When P substituting for Se (next to 2 Sn and 1 Ta) in TaSnS2Se2 (space group Pm) (1 in 8) is calculated with rev-vdW-DF2, the ΔE_sub is 1.27 eV.
We ran LDA on Be5Hf (space group P6/mmm) and found that its density of states N(E) averaged over approximately EF ± 0.4 eV is 0.219 states/eV per atom.
When SrCa3Pd4In2 (space group P1) is calculated with PBEsol, the density of states N(E) averaged over approximately EF ± 0.4 eV is 0.443 states/eV per atom and the excess enthalpy over a mechanical mixture of C2/c Sr2Pd2In and C2/c Ca2Pd2In is 5.556 meV atom⁻¹.
We ran PBE on the (110) surface of fluorite-type cobalt disilicide (t_film = 15.0 Å) and found that its work function Φ is 4.96 eV. Measurements on CoSi2 (Fm-3m) find a work function of 4.62 eV (polycrystal).
When TiVO4 (space group I-4m2) is calculated with PET-OMat-S (machine-learned potential), the atomic volume is 11.6 Å³/atom.
We ran LDA on Mg4AsBr3Cl2 (space group P-62m) and found that its me* is 0.27 mₑ.
We ran PBEsol on a neutral Al vacancy (site 1 of 2) in Al2TaVO8 (space group Cm) (36-atom cell) and found that its average displacement of first-nearest-neighbor atoms away from the defect site is 0.134 angstrom and its largest host-atom relaxation distance is 0.293 angstrom.
When a neutral Li interstitial in Al2Se2ClBr (space group Pmm2) (24-atom supercell, -1.2% in-plane biaxial strain, (001)-oriented in the ordered crystal's frame, pure-element reservoirs) is calculated with PBE (remark: doubtful: it includes the strain energy of another functional's geometry), the defect formation energy is -0.29 eV.
When CaCd2P2 (space group P-3m1) is calculated with PBE0@PBE, the theoretical minimum direct band gap is 2.200 eV. Experimentally, it has a band gap of 1.58 eV (powder, photoluminescence).
We ran PBE on the (11-20) surface of Na3Li3Sb2 (space group P3m1) (t_film = 10.1 Å) and found that its electron affinity χ is 2.67 eV.
When MnP-type PdSi (space group Pnma) is calculated with PBE, the density of states N(E) averaged over approximately EF ± 0.4 eV is 0.286 states/eV per atom.
We ran r2SCAN on a neutral vacant Te site in TaNbSe2Te2 (space group P-6m2) (supercell size: 24 atoms, reference: pure elements) (remark: doubtful: it includes the strain energy of another functional's geometry) and found that its defect formation energy is 1.61 eV.
When a S atom occupying a Te lattice site (site 1 of 4) in WMo3Se4Te4 (space group P3m1) (site fraction 1/16) is calculated with PET-MAD-S 1.6 (machine-learned potential) (remark: doubtful: it includes the strain energy of another functional's geometry), the ΔE_sub is -1.05 eV.
We ran LDA on In2AlGaS6 (space group P1) and found that its hole effective mass (harmonic mean over directions) is 1.248 mₑ.
When the (001) surface of δ-TaNi3 (t_film = 9.1 Å) is calculated with PBE, the ⟨dNN⟩ is 2.500 angstrom, the slab thickness between the outermost nuclei is 7.326 angstrom and the minimum atomic pair distance r_min is 2.479 angstrom.
We ran PET-OMat-S (machine-learned potential) on the (100) surface of lithium tetrathiophosphate (space group I-42m) (t_film = 11.2 Å) and found that its surface energy σ is 0.44 J/m^2.
We ran r2SCAN+D3(BJ) on BiSbBr6 (space group C2) (remark: doubtful: it includes the strain energy of another functional's geometry) and found that its formation energy from the elements is -0.95 eV per atom.
We ran AM05 on the (11-20) surface of PtTe (space group R-3m) (t_film = 7.9 Å) (remark: doubtful: the result may have an error that comes from the set-up or the analysis) and found that its density of states N(E) averaged over approximately EF ± 0.2 eV is 0.550 states/eV per atom.
When the (11-20) surface of CdSnPAs (space group R3m) (t_film = 8.5 Å) is calculated with PBEsol, the ionization energy is 5.03 eV.
We ran PET-OMAD-S (machine-learned potential) on an As atom occupying a Sn lattice site in NbSnS2 (space group P63/mmc) (site fraction 1/8) and found that its ΔE_sub is 0.63 eV.
We ran PBEsol on zinc monoxide (space group I4/mmm) (ε_biaxial = -0.8%, strain plane (001)) and found that its lattice parameter a is 2.998 angstrom and its unit cell dimension c is 4.297 angstrom.
When Cs2MgZnF6 (space group Fm-3m) is calculated with PET-MAD-S 1.6 (machine-learned potential), the formation energy from the elements is -3.12 eV per atom.
We ran PBE on a neutral vacant As site in In3PAs2 (space group I-4m2) (30-atom supercell at -1.5% (001) epitaxial strain) (remark: doubtful: the moment doesn't fit the electron count, so bands are partly filled on this k-mesh) and found that its total spin magnetic moment of the cell is 0.705 μB and its highest spin moment of any atom is 0.025 μB.
We ran PET-MAD-S 1.6 (machine-learned potential) on a neutral Sn-on-Si antisite defect (site 1 of 5) in SnSi5C4Ge2 (space group P1) (supercell size: 24 atoms, reference: pure elements) and found that its defect formation energy is 0.50 eV.